Within r²SCAN, H4Hg2N2BrCl (Pmm2) ((001) biaxial strain, ε = +1.2%) is found to have a me* of 0.50 mₑ.

Experimentally, TiS (R-3m) at ambient pressure has a volume of 14.86 Å³/atom (diffraction). TiS (P-6m2) (at 16 GPa) was studied in LAK, where its cell volume per atom equals 13.9 Å^3/atom.

FeCo3Pd3 (Imm2) (at 12 GPa) was studied in GGA-PBEsol, where its lattice parameter along the a axis equals 2.598 Å, its unit-cell edge length b equals 3.485 Å, its c-axis length equals 18.38 Å, its ρ equals 11.02 g cm⁻³, its ⟨dNN⟩ equals 2.451 Å and its d_min(Co–first shell) equals 2.320 Å.

MgZn4STe4 (I-4m2) (uniaxial strain ε = +3% along [110]) was studied in HSE, where its lattice parameter along the a axis equals 4.326 Å, its c-axis length equals 30.02 Å, its ρ equals 4.899 g cm⁻³, its ⟨dNN⟩ equals 2.607 Å, its d_min(Zn–first shell) equals 2.461 Å and its longest center-to-vertex distance in the Zn coordination polyhedron equals 2.658 Å.

Within PET-OMat-S (machine-learned potential), Mo3Rh (Pm-3n) (remark: without LO-TO splitting) is found to have a top zone-centre optical mode of 259 cm-1.

Within GGA-PBEsol, Fe3Ir2PdNi6 (Pmm2) (+2.4% (001) biaxial strain, out-of-plane dimension fixed) is found to have a magnetization M of 1.13 μB per atom.

Within r²SCAN, Zr4Te5S (C2/m) (+3% (010) biaxial strain, out-of-plane dimension fixed) is found to have a ΔE vs. the undeformed cell of 16.51 meV per atom and a mean in-plane stress σ∥ (positive = tensile) of 2.987 GPa.

CrP (I41md) (at the lattice parameters of VP) was studied in r²SCAN, where its mean Fermi velocity ⟨vF⟩ equals 1.785 10⁵ m/s and its largest atomic spin magnetic moment equals 1.406 μB.

Pt3NiS8 (R-3m) ((10-10) biaxial strain, ε = +2.4%) was studied in r²SCAN+D3(BJ), where its cell volume per atom equals 19.8 Å^3/atom.

Within GGA-PBEsol, TiAl2 (Pmmn) is found to have a D(E) averaged from about 0.2 eV below to about 0.2 eV above EF of 0.718 states/eV per atom.

Within GGA-PBEsol, Sc3Mn2PtGe3 (Amm2) ((010)-layered antiferromagnetic order) is found to have a D(E) averaged from about 0.2 eV below to about 0.2 eV above EF of 0.951 states/eV per atom, a largest atomic spin magnetic moment of 2.392 μB and an energy referenced to the solution from a ferromagnetic initial guess of 33.81 meV per Mn atom.

LiAgBa2Te2F2 (P-4m2) (at the lattice parameters of LiAgPb2Te2F2) was studied in PET-MAD-S 1.6 (machine-learned potential), where its bulk modulus equals 65 GPa.

Within PET-OMat-S (machine-learned potential), WPO4F (C2/c) ((001) biaxial strain, ε = -1%) is found to have a cell volume per atom of 14.2 Å^3/atom.

Within HSE, Cd3PCl3 (Pm) is found to have an E_form of -0.86 eV atom⁻¹.

InGaPAs (Pmm2) ((001) biaxial strain, ε = +1.6%) was studied in r²SCAN, where its calculated lowest direct bandgap equals 0.672 eV.

Within r²SCAN, FeCo3Zn4 (P4/mmm) (+3% biaxial strain in the (001) plane) is found to have a lattice parameter along the a axis of 2.693 Å, a c-axis length of 13.77 Å, a ρ of 8.213 g cm⁻³, a ⟨dNN⟩ of 2.559 Å, a d_min(Zn–first shell) of 2.547 Å and a longest center-to-vertex distance in the Zn coordination polyhedron of 2.693 Å.

Within MACE-MPA-0 (machine-learned potential), NbW8 (I4/mmm) is found to have an E_form of -0.04 eV atom⁻¹.

Within GGA-PBEsol, Cs3MoO3H3 (R3) (uniaxial strain ε = +2% along [1-100]) (remark: doubtful: the cell's symmetry or starting geometry may have kept it from a lower structure) is found to have a me* of 1.04 mₑ.

Within r²SCAN, TiSSe (I212121) (uniaxial strain ε = +1% along [010]) is found to have a cell volume per atom of 27.9 Å^3/atom.

cubic CaSiO3 perovskite (Pm-3m) was studied in WC, where its hole effective mass (harmonic mean over directions) equals 0.873 mₑ.

Within revTPSS, FePdSb (P4/nmm) (remark: doubtful: it includes the strain energy of another functional's geometry) is found to have an E_form of -0.17 eV atom⁻¹.

Within PET-OMat-S (machine-learned potential), Hf4RuAg3 (P4/mmm) is found to have a wavenumber of the lowest-lying optical phonon at the Brillouin zone centre (negative if imaginary) of 42.31 cm-1.

Within SevenNet-l3i5+D3(BJ) (machine-learned potential), Sr2ZrPtO6 (I4/m) is found to have a wavenumber of the lowest-lying optical phonon at the Brillouin zone centre (negative if imaginary) of -70.17 cm-1.

Within DD-PBE0, YZrNO2 (I212121) (under 8 GPa) is found to have a calculated E_gap of 3.54 eV.

Within B1WC, Cd4AsSe2I (Ama2) is found to have a calculated E_gap of 0.70 eV.

Within PET-OMat-S+D3(BJ) (machine-learned potential), C8H6Se2 (P21/c) (at 6 GPa) (remark: without LO-TO splitting) is found to have a top zone-centre optical mode of 3217 cm-1.

C12H36Cl12O6S6Tc3 (P-1) was studied in r²SCAN+rVV10 (remark: doubtful), where its hole effective mass (harmonic mean over directions) equals 5.342 mₑ.

IrCu4Ag (P3m1) (+2% uniaxial strain along [11-20]) was studied in BEEF-vdW, where its ΔE vs. the undeformed cell equals 1.708 meV per atom and its axial stress under uniaxial loading (tensile positive) equals 2.267 GPa.

MgZn7S4Se4 (P3m1) was studied in DFT-LDA, where its calculated E_gap equals 1.58 eV.

In2Ga2NSb3 (P3m1) was studied in DFT-LDA, where its cell volume per atom equals 26.6 Å^3/atom.

Within HSE06+D3(BJ), C7H6N4Se (P-1) (remark: doubtful) is found to have a me* of 4.40 mₑ.

Cu4AlInS6 (Cm) (uniaxial strain ε = -1% along [001]) was studied in CHGNet 0.3.0 (machine-learned potential), where its cell volume per atom equals 19.3 Å^3/atom.